Simulation summary

r2SCAN meta-GGA run on tetragonal Sc₄TiN₄ [I4/m] finished: G-modulus = 123 GPa, modulus of elasticity in tension = 301 GPa
r2SCAN+U, quasi-harmonic to first order run on spinel manganous ferrite [Fd-3m] finished: r2SCAN+U CTE along c at 300 K = 6.4 ×10⁻⁶ K⁻¹; vs experiment: linear thermal expansion coefficient = 12.5 10⁻⁶/K (298 to 1073 K)
r2SCAN meta-GGA run on BaTi4O9 [Pmmn] finished: electron density-of-states effective mass = 2.86 m_0, hole DOS mass = 8.61 m_0, smallest vertical gap to the next band up among states near the conduction band edge = 0.00 eV, lightest principal electron mass = 1.14 m_0, largest principal value of the conduction-band effective mass tensor = 5.61 m_0, magnitude of the exchange splitting of the conduction band edge = 0.00 eV
HSE06 hybrid DFT run on tetragonal CaCrO₄ (calcium chromate(VI)) [I4₁/amd] finished: mean atomic volume = 13.7 Å3/atom; vs experiment: volume = 13.89 Å³/atom (diffraction)
r2SCAN meta-GGA run on La3Sc2Ga3O12 [Ia-3d], (211) surface (remark: may be polar) finished: surface energy σ = 1.57 J/m²
HSE06 hybrid DFT run on rhombohedral Zn₃Al₂Te₆ [R3] finished: HSE06 conduction-band complexity factor = 1.3, effective mass m* of electrons along the axis of smallest mass from the HSE06 hybrid functional = 0.37 m_0, HSE06 electron effective mass along the heaviest direction = 0.37 m_0, HSE06 minimum direct CB1–CB2 splitting near the CBM = 0.07 eV, assured electron complexity factor (HSE06) = 0.8, assured conduction-band density of states effective mass at the HSE06 level = 0.20 m_0
r2SCAN+U run on SrCoGe2O6 [C2/c] finished: mean atomic volume = 12.6 Å3/atom
r2SCAN meta-GGA run on cubic Ti₃AuN [Pm-3m] finished: mean atomic volume = 13.9 Å3/atom
rev-vdW-DF2 run on 3R-molybdenum(IV) selenide [R3m] finished: magnetic moment = 0.00 μ_B/atom
HSE06 hybrid DFT run on triclinic KAlSi₃O₈ [P-1] finished: calculated E_gap = 6.83 eV
r2SCAN meta-GGA run on orthorhombic CsSbTeO₆ [Imma] finished: G-modulus = 90 GPa, modulus of elasticity in tension = 220 GPa
linear response in r2SCAN run on tetragonal Mg₂TiIn₄ [I4/mmm] finished: total EPC strength = 0.28
DFT (PBEsol) run on hexagonal Hf₂ZnN [P6₃/mmc] finished: smallest principal value of the phonon-limited resistivity tensor at 300 K = 32.00 uOhm cm, electrical resistivity anisotropy ratio (max/min) = 1.98, resistivity due to phonon scattering at 77 K, calculated with Ziman's formula = 7.75 uOhm cm, relative temperature coefficient of the electron-phonon resistivity, d(ln ρ)/dT, at 300 K = 0.358 % per K, τ_Drude(300 K) = 8.3 fs, plasma frequency (PBEsol) = 3.92 eV
r2SCAN meta-GGA run on NaYIrO4 [Amm2] finished: bulk elastic modulus = 133 GPa
r2SCAN with the gap of HSE06, with independent particles run on trigonal Rb₃NaRu₂O₈ [P-3m1] finished: film k at 365 nm = 0.16, optical constant n of the film at a wavelength of 365 nm = 2.10
r2SCAN meta-GGA run on cubic Mo₃Zn₂N [P4₁32] finished: phonon mean free path at 50% cumulative lattice thermal conductivity at 300 K (BTE, r2SCAN) = 19.7 nm, Γ_4ph/Γ_total of heat-carrying phonons at 300 K (r2SCAN, BTE) = 12.5 %
a learned potential, harmonic, on a structure that the potential relaxed and DFT didn't run on Sc5As2 [C2/c] finished: lowest Γ-point optical phonon frequency from a machine-learned potential (negative if imaginary) = 63 cm⁻¹, highest zone-centre mode wavenumber from an ML force field neglecting LO/TO splitting = 294 cm⁻¹, lowest cell-doubling zone-boundary phonon frequency (MLIP, imaginary modes shown as negative) = -7 cm⁻¹, MLIP maximum phonon frequency = 300 cm⁻¹
r2SCAN meta-GGA run on hexagonal Sc₂GaC [P6₃/mmc] finished: mean atomic volume = 17.2 Å3/atom
r2SCAN meta-GGA run on LuMn3B2 [P6/mmm], (30-31) surface finished: surface energy σ = 2.30 J/m²
r2SCAN, from the optical spectrum run on tetragonal HgCd₂ [I4/mmm] finished: free-carrier plasma frequency ωp = 8.01 eV
r2SCAN meta-GGA run on Co9Si4B2 [I-42m] finished: calculated E_gap = 0.00 eV
r2SCAN meta-GGA run on hexagonal CaCu₂Si [P6₃/mmc] finished: mean atomic volume = 17.7 Å3/atom
Boltzmann equation in r2SCAN, with As's mass set to 31 run on orthorhombic Mg₂InAsN₄ [Pmn2₁], temperature: 300, mass of: As, mass: 31.0 finished: relative coherence contribution to the lattice thermal conductivity at 300 K (BTE, r2SCAN, one element's mass changed) = 0.49 %, r2SCAN BTE 4ph share of heat-carrying phonon scattering at T = 300 K with mass substitution on one element = 2.5 %, mean free path above which phonons carry half of the heat at 300 K (Boltzmann transport equation, r²SCAN, altered mass for one element) = 438.4 nm, BTE-calculated LTC along the a axis at 300 K using r2SCAN with one element assigned a different mass = 37.94 W/mK, b-axis lattice thermal conductivity at 300 K (BTE, r2SCAN) with the atomic mass of one element changed = 30.00 W/mK, κph ∥ c (300 K, phonon BTE, DFT-r2SCAN, modified mass for one element) = 37.64 W/mK
r2SCAN0 run on trigonal K₃Sc(BO₃)₂ [P-3m1] finished: mean atomic volume = 13.7 Å3/atom